How well do first-principles methods describe geminite (CuHAsO4·H2O)?

Formation energy: calculated: r²SCAN+rVV10 -1.12 eV/atom; r²SCAN+U+rVV10 -1.157 eV/atom | lab: -1112 kJ/mol for CuAsO5H3, or -1.152 eV/atom (formation enthalpy, triclinic geminite, powder, 298.15 K, acid-solution calorimetry)
Density: calculated: r²SCAN+U+rVV10 3.73 g/cm³; r²SCAN+rVV10 3.73 g/cm³ | lab: 3.7 g/cm³ (geminite, single crystal, measured specific gravity); 3.65 g/cm³; 3.71 g/cm³ (geminite, single crystal, calculated from X-ray cell)
Volume: calculated: r²SCAN+rVV10 9.86 Å³/atom; r²SCAN+U+rVV10 9.85 Å³/atom | lab: 10.14 Å³/atom (diffraction)